First-principles data

We ran HSE on bismuth replacing zinc (Bi(Zn)) (site 2 of 2) in cation-ordered wurtzite WZn3N4 (substitution level 1/12) and found that its calculated width of the largest electronic gap close to E_F is 1.371 eV, its calculated highest occupied to lowest unoccupied eigenvalue gap is 0.715 eV, its net magnetic moment of the simulation cell (spin only) is 1 μB and its maximum site-projected spin moment is 0.137 μB. Experimentally, undoped WZn3N4 (Pmn21) has a band gap of 4.0 eV (powder, diffuse reflectance).
When oxygen replacing fluorine (O(F)) in Hg3S2F2 (space group I213) (6.25% O doping) is calculated with HSE (remark: doubtful: the run may have ended in a false, metastable or unconverged electronic or spin state), the calculated width of the largest electronic gap close to E_F is 1.987 eV and the calculated highest occupied to lowest unoccupied eigenvalue gap is 0.000 eV.
We ran HISS on a neutral hydrogen self-interstitial (H(i)) in PdFr2H6 (space group Fm-3m) (supercell of 36 atoms) and found that its calculated width of the largest electronic gap close to E_F is 3.519 eV, its calculated highest occupied to lowest unoccupied eigenvalue gap is 3.519 eV and its net magnetic moment of the simulation cell (spin only) is 1 μB.
When a neutral vacant scandium site (Va(Sc)) in MoSc2O6 (space group P42/mnm) (supercell of 36 atoms) is calculated with DD-r2SCANH (remark: doubtful), the calculated width of the largest electronic gap close to E_F is 2.410 eV.